Compound	Symmetry	lab value	Functional	Remark	Formation energy from the elements [eV atom⁻¹]
SnGe₃SeTe₃	R3m	-	r²SCAN	doubtful: it includes the strain energy of another functional's geometry	-0.08
Sc₂TiZn	P4/mmm	-	r²SCAN	-	-0.15
BaRhCu₂	R3̄m	-	PBEsol	-	-0.05
Rh₅Pt	Cmmm	-	r²SCAN	-	-0.02
LaCuGa	Imm2	-	PET-OMat-S (machine-learned potential)	-	-0.48
arsenopyrite-type RhP2	P21/c	-	r²SCAN	-	-0.44
ScZr₃	Pmm2	-	LDA	doubtful: it includes the strain energy of another functional's geometry	0.01
MgGe₂Zn₂O₅	R3m	-	LDA	doubtful: it includes the strain energy of another functional's geometry	-1.44
TiNi3Al2	P4/mmm	-	r²SCAN	-	-0.58
LaSeS	Cm	-	r²SCAN+SOC	-	-2.04
Ag₃AuSe₂	R32	Ag3AuSe2 (I4132): formation enthalpy = -77 kJ/mol (at 298 K, by galvanic cell measurements)	PET-OMAD-S+D3(BJ) (machine-learned potential)	-	0.17
In5GaAs2P2Sb2	C2	-	r²SCAN	-	-0.30
Cs₂ZnCl₄	I4/mmm	Cs2ZnCl4 (Pnma): formation enthalpy = -1340.5 kJ/mol (298.2 K, solution calorimetry)	r²SCAN+D3(BJ)-ATM	-	-1.97
NbSi	P2₁3	-	r²SCAN+rVV10	doubtful: it includes the strain energy of another functional's geometry	-0.48
In₇As₂Sb₅	R3m	-	r²SCAN	-	-0.26
BaSr₂TiSn₂O₉	P3m1	-	r²SCAN	-	-2.78
PbWF6	Fm-3m	-	rSCAN	-	-2.43
BeZnHg4TeSe5	Cm	-	LDA	doubtful: it includes the strain energy of another functional's geometry	-0.32
LiSbO₂	C2/c	-	vdW-DF2	-	-1.84
PtNi₂Ga₃	P4/mmm	-	r²SCAN+rVV10	-	-0.41
TlAlF₄	P4/mmm	-	HSE06	-	-3.12
SbAsSSe₂	C2/m	-	r²SCAN+D3(BJ)	-	-0.20
Mg2GaSn	I4/mmm	-	PET-MAD-S 1.6 (machine-learned potential)	-	-0.11
CoAlSb	F4̄3m	-	SevenNet-l3i5 (machine-learned potential)	-	-0.43
Pb₂LaNbO₆	I4/m	-	vdW-DF	doubtful: it includes the strain energy of another functional's geometry	-2.41
Ag2LiInBr2Cl4	P1	-	vdW-DF-C09	-	-1.25
Cs2KMoF6	Fm-3m	-	BEEF-vdW	-	-2.82
SrLaRu	Cmcm	-	r²SCAN	-	-0.03
Cs₂AlGaF₈	I4/mmm	-	r²SCAN	-	-3.34
Hf₈Al₃Pb	P422	-	r²SCAN	-	-0.27
MgCdZn₂S₄	P3m1	-	r²SCAN+D3(BJ)	-	-1.13
TaBrCl	P3m1	-	HSE06+D3(BJ)	doubtful: the cells may be in different spin or electronic states, so their differences needn't come from the stated change	-0.82